First-principles data

crystal  symmetry  system  method  remark  result  expt.
wurtzite AlN  P63mc  -2.25% biaxial strain in the (0001) plane, other dimensions held  GW (G0W0 from PBE)  -  computed band gap 6.24 eV  unstrained AlN (P63mc): band gap = 6.1 eV
scandium arsenide (ScAs)  Fm$\bar{3}$m, cubic  lattice fixed to that of ScP  DFT-r2SCAN  -  intrinsic resistivity at 300 K 11.8 μΩ-cm  unstrained ScAs (Fm-3m): resistivity = 219 μΩ cm (powder, 300 K, four-lead)
aluminum (Al)  -  under biaxial strain of +0.75% in the (001) plane  DFT-r2SCAN  doubtful: the k-mesh, or the interpolation on it, may be too coarse  basal-plane ρ$_e$-ph at 300 K 2.228 μΩ-cm; ρ$_{ph}$(300 K) along c 2.238 μΩ-cm; dimensionless electron–phonon coupling λ$_{el}$-ph 0.391; electron mean free path at 300 K 25.89 nm  unstrained Al (Fm-3m): resistivity = 2.65 μΩ cm (293 K), electron–phonon coupling constant = 0.42 (inversion of superconducting tunnelling spectra)
C  Fd-3m  -0.8% biaxial strain in the (001) plane  SCC-DFTB (tight binding)  -  computed direct band gap 6.890 eV  unstrained C (diamond, Fd-3m): smallest direct gap = 7.4 eV (single crystal, 300 K, type IIa, optical)
wurtzite germanium carbide  -  -  TPSS  -  conduction-band effective mass 0.33 m₀  -
indium(III) nitride (InN)  -  under an applied pressure of 3 GPa  DFT-HSE06  -  computed band gap 0.81 eV  InN (P63mc) at ambient pressure: band gap = 0.7 eV (approximate)
alpha-CsCl  Pm-3m  -  GW (G0W0 from PBE)  -  computed band gap 7.89 eV  band gap = 8.3 eV (CsCl type, mostly low-temperature values)
fcc Ca  Fm-3m  -4.5% biaxial strain in the (001) plane  PBE+D3(BJ)  -  in-plane ρ$_0$ × λ (⊥ c) 13.35 10⁻¹⁶ Ω m²; ρλ product along [001] 14.04 10⁻¹⁶ Ω m²; strain energy E$_s$ 12.05 meV per atom; average in-plane normal stress (+ tensile, − compressive) -1.173 GPa  -